First-principles data

mercuric bromide [#227] by r2SCAN+rVV10 -> atomic volume 30.1 A^3/atom [experimental value: HgBr2 (Cmc21): volume = 32.73 Å³/atom (diffraction)]